Computed values

L21 Ni2CuSn by DFT (r2SCAN) => volume 12.9 Å³ per atom; vs lab value: volume 13.05 Å³/atom (diffraction)
MgZnSnO4 (space group Imma) by r²SCAN+rVV10 => shear modulus 75 GPa, Young's modulus 195 GPa
yavapaiite-type BaGe(PO4)2 (space group C2/m) by r²SCAN+U => bulk modulus 82 GPa
Ca2Pd4In3 (space group Cmce) by DFT (r2SCAN) => phonon-limited resistivity at 300 K along the best direction in r2SCAN 20.27 μΩ cm
LiCuZrTe3 (space group C2/m), (001) surface by DFT (r2SCAN) => ionization energy 3.68 eV
Ba5CdAl5 (space group P-6m2) by DFT (r2SCAN) => ratio of the second-greatest to the greatest of the three principal plasma energies 1, share of sunlight that a flat surface absorbs 47 %, transmittance of daylight through a film 10 nm thick 31 %, plasmonic quality −ε1/ε2 at 800 nm 0.052, reflectance at 800 nm 55 %, contrast of the reflectance between polarisations at 800 nm 3 points
Sc5ZrN4 (space group C2/m) by DFT (r2SCAN) => formation energy -1.71 eV per atom
ordered CdTe0.8S0.2 (space group R3m) by hybrid DFT (HSE06) => lattice thermal conductivity in its best direction at 300 K by the Boltzmann equation in HSE06 4.03 W/(m K), rise in the lattice thermal conductivity in HSE06 at 300 K with one isotope of each element 1.01 %
Ag2HgGeSe3S (space group P1) by r²SCANh => theoretical least direct gap 1.20 eV, theoretical band gap with spin-orbit coupling 1.15 eV, density 6.22 g/cm³, energy above competing phases 3 meV/atom
half-Heusler HoPtSb by r²SCAN+rVV10 => volume 23.1 Å³ per atom
Li2CaSiO4 (space group I-42m), temperature: 300, mass of: Si, mass: 72.6 by Boltzmann equation in r²SCAN, with Si's mass set to 72.6 => mean lattice thermal conductivity at 300 K by the Boltzmann equation in r2SCAN, with one element's mass changed 8.42 W/(m K), lattice thermal conductivity in its best direction at 300 K by the Boltzmann equation in r2SCAN, with one element's mass changed 9.55 W/(m K), lattice thermal conductivity in its worst direction at 300 K by the Boltzmann equation in r2SCAN, with one element's mass changed 6.18 W/(m K), ratio of the best direction's lattice thermal conductivity to the worst's at 300 K by the Boltzmann equation in r2SCAN, with one element's mass changed 1.55, mean lattice thermal conductivity with one isotope of each element at 300 K by the Boltzmann equation in r2SCAN, with one element's mass changed 8.58 W/(m K), mean width of the phonons, as a share of their frequency, at 300 K by the Boltzmann equation in r2SCAN, with one element's mass changed 1.70 %
Ra2Mn2Bi2O (space group P6_3/mmc) by r²SCAN+rVV10 => density 7.88 g/cm³, energy above competing phases -32 meV/atom, cohesive energy 3.78 eV/atom
K2SnO3 (space group Pnma) by DFT (r2SCAN) => density-of-states mass of the electrons 0.45 mₑ, density-of-states mass of the holes 7.50 mₑ, electrons' least distance to the next band, among the states near their edge 1.00 eV, electron mass in the lightest direction 0.36 mₑ, electron mass in the heaviest direction 0.51 mₑ, distance from the electrons' edge to the other spin's 0.00 eV
Nb7B4C4 (space group Immm) by DFT (r2SCAN) => density 7.51 g/cm³, energy above competing phases -5 meV/atom, cohesive energy 7.42 eV/atom, states at Fermi level 0.19 per eV per atom
layered perovskite Sr2MoO4 by DFT (r2SCAN) => magnetic moment 0.00 μB per atom
Hf2ZnN (space group Cmcm) by DFT (r2SCAN) => formation energy -1.09 eV per atom
CsPrMnTe3 (space group Cmcm) by r²SCAN+rVV10 (remark: 4f moments left out) => largest atomic moment 4.29 μB, magnetisation 0.00 T, lead of parallel spins over the best other order -49 meV per magnetic atom
Ca2Ni3O8 (space group C2/m) by BSE on r²SCAN => linear dichroism of the O K edge 2.49 Mb, depth of the O K edge's first peak under the conduction band by the Bethe-Salpeter equation 0.9 eV
BaSrLuBiO6 (space group Pc) by hybrid DFT (HSE06) => theoretical band gap 3.43 eV
LaRhGa2 (space group Cmcm) by Meep, on r²SCAN => contrast of the mask's dense lines 94.2 %, mask's difference in best focus between two pitches 10.1 nm
ordered Mg0.25Zn0.75Se (space group I-42m) by strained cells' levels (r²SCAN, without spin-orbit coupling) => holes' deformation potential 1.2 eV
ilmenite LiNbO3, temperature: 300, carriers: holes, doping: 19 by DFT (r2SCAN) => longitudinal modulus, as AMSET was given it 145 GPa
CdVO3Cl (space group Pnma) by G0W0 from r²SCAN => electrons' onset of fast impact ionisation by G0W0 8.89 eV, theoretical band gap by G0W0, as the ionisation rates use it 4.61 eV, holes' onset of fast impact ionisation by G0W0 13.8 eV, lifetime of electrons 15 eV above the conduction bottom by G0W0 1.37 fs
BaCuSn2 (space group Cmcm) by DFT (PBEsol) => bulk modulus 54 GPa